NaAg2AsO4 (space group I-42m) was studied in r²SCAN, where its mean electron mass equals 0.33 m_e.
Mo substituting for Si (site 3 of 3) in 6H-SiC (space group P63mc) (1 in 24) was studied in HSE, where its calculated gap between filled and empty levels equals 1.246 eV, its net spin moment of the cell equals 2 μB and its largest spin moment on one atom equals 1.593 μB.
Zr<sub>2</sub>TiPdNi<sub>3</sub>P<sub>4</sub> (space group Pm, No. 6) was studied in SevenNet-l3i5 (machine-learned potential), where its volume equals 14.8 Å³/atom.
Within r²SCAN, the (100) surface of BaAl2S4 (space group P4/nbm) (15.3 Å film) is found to have an ionization energy of 6.46 eV.
Within MS-PBEl, a two-dimensional crystal of Sn<sub>3</sub>PtS<sub>8</sub> (space group P2/m, No. 10) (1 monolayer) is found to have an ionization energy of 6.47 eV.
Within optB86b-vdW, a neutral S-on-W antisite (6-fold site) in a sheet of WSTe (36-atom cell) is found to have an electron affinity of 4.35 eV.
Within optB88-vdW, SrCaRuCuO6 (space group R3) is found to have a net moment of 0.10 μB/atom.
Within BEEF-vdW, the (010) Sn<sub>5</sub>GeSe<sub>6</sub> surface (space group C2/m, No. 12) (18.7-Å-thick slab) is found to have a work function of 4.37 eV.
HfZrN (space group P3m1, No. 156) was studied in HSE, where its density of states within about 0.2 eV of the Fermi level equals 0.595 states/eV per atom and its mean Fermi velocity equals 3.761 10⁵ m/s.
Within optPBE-vdW, Cs2KRbSe6 (space group Cm) is found to have a calculated band gap of 0.76 eV.
Within GGA-PBEsol, the (100) In<sub>4</sub>GaP<sub>5</sub> surface (space group I-4, No. 82) (18.3-Å-thick slab) is found to have an ionization energy of 4.73 eV.
Se incorporated on the Br sublattice (Se<sub>Br</sub>) (next to 2 In and 4 K) in K<sub>4</sub>InBr<sub>5</sub> (space group I4/m, No. 87) (on 1 of 20 sublattice sites) was studied in r²SCAN, where its lattice constant a equals 10.44 Å, its lattice constant c equals 6.532 Å, its mean distance from the doped site to its 6 nearest neighbours equals 3.143 Å and its change in volume per atom equals -1.623 %.
Within r²SCAN, the (001) surface of HfTaGe (space group P4/nmm) (22.2 Å film) is found to have a mean distance to the nearest neighbour of 2.740 Å, a distance between the film's outermost nuclei of 19.74 Å and a shortest distance between two atoms of 2.711 Å.
Within HSE, the (11-20) AlB2-type BaGa<sub>2</sub> surface (8.7-Å-thick slab) (remark: doubtful) is found to have a density of states within about 0.2 eV of the Fermi level of 0.484 states/eV per atom.
Within HSE, a neutral Ni vacancy in CaNi2SiAs (space group I4mm) (25-atom cell) is found to have a density of states within about 0.4 eV of the Fermi level of 0.412 states/eV per atom.
The (001) surface of SrZrO3 (space group C2/c) (11.1 Å film) was studied in rVV10, where its ionization energy equals 5.46 eV.
Within HSE03, the (110) ZrSnS<sub>4</sub> surface (space group Imma, No. 74) (5.1-Å-thick slab) is found to have an ionization energy of 6.52 eV.
A (100) slab of Pt<sub>4</sub>Ni<sub>5</sub> (~8 Å thick ({110} of the parent cubic lattice), outermost Ni replaced by Co) was studied in r²SCAN, where its work function equals 4.79 eV.
Within HSE, Ti<sub>4</sub>InC<sub>2</sub>P (space group P-6m2, No. 187) (remark: doubtful: it includes the strain energy of another functional's geometry) is found to have an energy of formation of -0.98 eV/atom.
M'-GdTaO<sub>4</sub> was studied in GGA-PBEsol, where its lattice constant a equals 5.149 Å, its lattice constant b equals 5.474 Å, its lattice constant c equals 5.331 Å, its density equals 8.956 g/cm³, its mean distance to the nearest neighbour equals 1.981 Å and its β of the conventional cell equals 96.95 °. As measured, it has a = 5.17 Å (on the paper's own axes).
Zn incorporated on the Cu sublattice (Zn<sub>Cu</sub>) in Au<sub>2</sub>CuAlTe<sub>4</sub> (space group I-42m, No. 121) (on 1 of 4 sublattice sites) was studied in PET-MAD-S 1.6 (machine-learned potential), where its substitution energy equals -0.88 eV.
The (100) surface of stannite Cu2HgSiTe4 (space group I-42m) (15.2 Å film) was studied in r²SCAN, where its ionization energy equals 4.87 eV.
Within GGA-PBEsol, IrRhCo10Ni2 (space group Pm) is found to have a mean distance from Rh to its 12 nearest neighbours of 2.556 Å and a mean distance from Ir to its 12 nearest neighbours of 2.553 Å.
Within GGA-PBEsol, a neutral Pt vacancy (5-fold site) in Ca2Pt3AgGe4 (space group P-4m2) (30-atom cell, from the pure elements) is found to have a defect formation energy of 1.98 eV.